Simulation summary

ordered Mg0.5Zn0.5O (space group Cm), -2.4% uniaxial strain parallel to [010] by TPSS (remark: doubtful) → hole conductivity effective mass (directional harmonic mean) 0.872 m_0
ordered Mg0.25Zn0.75O (space group P3m1) by rigid-ion Morse (force field) → volume 11.7 Å³ per atom
WMo5C6 (space group Amm2), -0.5% uniaxial strain parallel to [001] by MACE-MPA-0 (machine-learned potential) → volume 10.3 Å³ per atom
Cs2AuSbBr6 (space group P4/mmm), using the Cs2AuSbI6 cell parameters by PBEsol → mean nearest-neighbour (NN) spacing 3.069 angstrom, mean Br-site bond distance (CN = 2) 2.950 angstrom
Zr2HfO6 (space group P-3m1) by r2SCAN → formation energy -3.70 eV atom⁻¹
YSc2InN4 (space group P2/m), -1% uniaxial strain parallel to [001] by r2SCAN → hole conductivity effective mass (directional harmonic mean) 0.432 m_0, strain energy per atom 1.340 meV atom⁻¹, σ_uniaxial (tensile > 0) -3.296 GPa
Sn2GeSeTe2 (space group P3m1), (0001) biaxial strain, ε = -0.5% by PBEsol → volume 27.8 Å³ per atom
La2CoAlO6 (space group P4/mmm), at 5 GPa by PBE → volume 10.8 Å³ per atom
ZnSnO3 (space group Pnma) by r2SCAN → formation energy -1.70 eV atom⁻¹
orthorhombic RuB2, -0.8% uniaxial strain parallel to [100] by PBEsol → a-axis lattice constant 2.827 angstrom, unit-cell parameter b 4.638 angstrom, unit-cell edge length c 4.027 angstrom, ρ 7.716 g/cc, mean nearest-neighbour (NN) spacing 1.925 angstrom, shortest B–X distance (X in the first shell) 1.810 angstrom; vs observed: RuB2 (Pmmn): a = 2.865 Å (neutron powder diffraction, on the paper's own axes); unstrained RuB2 (Pmmn): density 7.567 g/cm³ (X-ray)
SrInBi (space group P63/mmc) by PBEsol → formation energy -0.53 eV atom⁻¹
WC-type CrC (space group P-6m2), (0001) biaxial strain, ε∥ = -3%, ε⊥ = 0 by MACE-MPA-0 (machine-learned potential) → softest optical mode frequency at q = 0 (negative if unstable) 461.7 cm-1
MnCoB8 (space group P2/m) by rSCAN → DOS within ~0.2 eV of EF 0.204 states/eV per atom, spin polarization near the Fermi level 23.26 %, maximum spin magnetic moment on a single atom 0.776 Bohr magnetons
Cs4CdAsP (space group R3m) by PET-OMat-S+D3(BJ) (machine-learned potential) → volume 45.8 Å³ per atom
cubic perovskite SrTaO3 by optB88-vdW → formation energy -3.38 eV atom⁻¹
spinel CdIn2O4 (space group Fd-3m), (110) biaxial strain, ε = -2% by RPBE → strain energy per atom 7.082 meV atom⁻¹, mean in-plane stress σ∥ (positive = tensile) -3.784 GPa
ReRu9 (space group P-6m2), (0001) biaxial strain, ε = -0.5% by LDA → calculated energy gap 0.00 eV
Ba4SrZr5O15 (space group Cmmm), (001) biaxial strain, ε = +0.75% by rigid-ion Morse (force field) → volume 14.9 Å³ per atom
TaVO5 (space group I4mm), at 4 GPa by PBEsol → a-axis lattice constant 5.058 angstrom, unit-cell edge length c 8.965 angstrom, ρ 4.515 g/cc, mean nearest-neighbour (NN) spacing 1.779 angstrom, shortest Ta–X distance (X in the first shell) 1.852 angstrom, longest center-to-vertex distance in the Ta coordination polyhedron 1.904 angstrom
Ga2TeSe (space group P-6m2), at 8 GPa by PBE+D3(BJ) → ΔV/V -14.92 %
Au3In (space group Pmmn), +0.8% uniaxial strain along [100] by PBEsol → calculated energy gap 0.00 eV
ReMoO6 (space group Cmmm), (100) biaxial strain, ε = -1.5% by PBE (remark: doubtful) → DOS within ~0.4 eV of EF 0.219 states/eV per atom, strain energy per atom 9.912 meV atom⁻¹
AuCdSn2 (space group P-6m2) by SevenNet-l3i5 (machine-learned potential) → softest optical mode frequency at q = 0 (negative if unstable) 19.36 cm-1
TiSi5C5Sn (space group Pm) by PBEsol → formation energy 0.10 eV atom⁻¹